DFT results

crystal	symmetry	system	theory	remark	calculated E_gap [eV]	expt.
monoclinic Ga3Al3Sb2PAs3	Cm, monoclinic	-	GW (G0W0@PBEsol)	-	1.28	-
Mn2Ni4Zn3	C2/m	-	hybrid DFT (HSE06)	-	0.00	-
Li3TaO4	C2/m	-	HISS+SOC	-	5.12	Li3TaO4 (alloy, Fm-3m): band gap = 4.65 eV
(100) orthorhombic Na4LiI5 surface	Immm, orthorhombic	6.7 Å film	HSE12	-	4.22	-
Au8ZnAl2	P-1	-	DFT-PBEsol	-	0.00	-
(110) orthorhombic Cu3BiSe4 surface	Pmn2_1, orthorhombic	10.4 Å film	r2SCAN+D3(BJ)+SOC	-	0.00	-
Mg2Zn3S4Se	I-4m2	(100) surface, 5.8 Å film	hybrid DFT (HSE06)	-	3.24	-
tetragonal Y4NbN5	I4, tetragonal	-	DFT-PBEsol	-	0.00	-
(10-10) trigonal Zn3S2Se surface	P31m, trigonal	5.8 Å film	DFT-PBEsol	-	2.64	-
CrGe	P6/mmm	-	DFT (r2SCAN)	-	0.00	-
HfMo2Ga2	P4/mbm	(100) surface, 10.3 Å film	hybrid DFT (HSE06)	-	0.00	-
tetragonal SnGe4C	I-4m2, tetragonal	-	hybrid DFT (HSE06)	-	0.00	-
orthorhombic CuAsSe2	Pna2_1, orthorhombic	-	DFT-PBEsol	-	0.47	-
Sc2MnGe2	P4/mbm	(100) surface, 6.5 Å film	hybrid DFT (HSE06)	not the ground state	0.00	-
(010) orthorhombic Mg3SSe2 surface	Immm, orthorhombic	10.7 Å film	hybrid DFT (HSE06)	-	2.96	-
(0001) rhombohedral MgPd4Sn2 surface	R-3m, rhombohedral	21.7 Å film	HISS	-	0.00	-
Ga5PAs3Sb	Imm2	(010) surface, 8.1 Å film	SCAN+rVV10	-	0.85	-
NaLiZnSe2	C2/m	(110) surface, 7.6 Å film	hybrid DFT (HSE06)	-	3.16	-
Sr2Pt3Zn6	-	slab model of the (10-10) surface, about 13 Å thick (on the ordered crystal's own axes), with Pd for the outermost Pt	hybrid DFT (HSE06)	-	0.00	-
tetragonal Zn5S4Te	I-4, tetragonal	-	hybrid DFT (HSE06)	-	2.87	-
HgZnSe2	-	slab model of the (100) surface, about 11 Å thick ({10-10} on the underlying hexagonal axes), with S for the outermost Se	HSEsol	-	1.77	-
Ta4In	C2/m	(100) surface, 13.5 Å film	hybrid DFT (HSE06)	-	0.00	-
(11-20) trigonal CdZn2STe2 surface	P3m1, trigonal	6.4 Å film	hybrid DFT (HSE06)	-	2.56	-
tetragonal LaPt2B2C (lanthanum platinum borocarbide)	I4/mmm, tetragonal	(100)-oriented surface, 7.7 Å film	hybrid DFT (HSE06)	-	0.00	bulk LaPt2B2C (LuNi2B2C type, I4/mmm): band gap = 0 eV (a metal, no gap)